## Co₄Pt₂PdNiO₈ (C2/m)
GGA-PBEsol results
remark: doubtful
maximum local spin moment: 0.299 μ_B

## MnCrO₄ (P2₁/m)
DFT-LDA results
maximum local spin moment: 2.733 μ_B

## rock-salt GdSb, V_Sb⁰, 32-atom host supercell
r²SCAN results
maximum local spin moment: 7.094 μ_B

## CsCoCl3 (P63/mmc)
HSE results
maximum local spin moment: 2.668 μ_B
experiment: ordered moment 3.11 μB (single crystal, for Co, neutron diffraction)

## CoNa₂KF₆ (Fm3̄m)
PBE+U results
maximum local spin moment: 3.237 μ_B

## MnZrSr₂O₆ (P4/mmm)
GGA-PBE results
remark: not the ground state
maximum local spin moment: 2.385 μ_B

## cubic MnCsF₃ (Pm3̄m)
r²SCAN results
maximum local spin moment: 4.595 μ_B
experiment: ordered moment 4.77 μB (for Mn, 10 K, neutron powder diffraction)

## MnCd₂S₃ (P3m1)
GGA-PBE results
remark: not the ground state
maximum local spin moment: 4.149 μ_B